## Ti5Al2C3 [R-3m], +0.5% uniaxial strain along [0001]
PBE results
a-axis lattice constant: 3.072 Å
length of lattice vector c: 48.81 Å
mass density: 4.111 g/cm^3
mean distance to the closest neighbouring atom: 2.264 Å
minimum first-shell distance around C: 2.075 Å
d_max from C to its first coordination shell: 2.198 Å
experimental value: unstrained Ti5Al2C3 (R-3m): a = 3.064, c = 48.23 Å (powder, X-ray diffraction)

## orthorhombic Cd2 Mn1 Se1 Te2 [Imm2], (001)-plane biaxial strain: -3%
PBEsol results
remark: doubtful: the gap is so narrow that the bands may be inverted
hole eff. mass (directional harmonic avg.): 0.091 m₀

## rhombohedral In1 N4 Sc1 Y2 [R3m]
PBE results
heat of formation: -1.23 eV per atom

## monoclinic Al8 As5 P3 [Cm], Cm-type order, 46% pairs of dissimilar atoms
GFN1-xTB (tight binding) results
volume: 21.5 Å3/atom